ZrNCl [R-3m]; DD-RSH-CAM with spin-orbit coupling; computed band gap: 3.37 eV; vs observed: band gap = 2.5 eV
NaSb(BO3)2 [#148]; HSE; computed band gap: 5.62 eV
Be4GaAsTe4 [#160]; HSE; computed band gap: 2.13 eV
Sr2CaTeO6 [R-3]; HSE; computed band gap: 5.39 eV; vs observed: Sr2CaTeO6 (monoclinic double perovskite, P21/c): band gap = 3.75 eV (ceramic, UV-vis diffuse reflectance)
PbThI6 [R-3]; r²SCAN+rVV10; computed band gap: 2.77 eV
half-Heusler LuPdSb; HSE; computed band gap: 0.38 eV
Ca3SnSe4 [#214]; r²SCAN; computed band gap: 2.24 eV
half-Heusler LiMgSb; HSE; computed band gap: 1.68 eV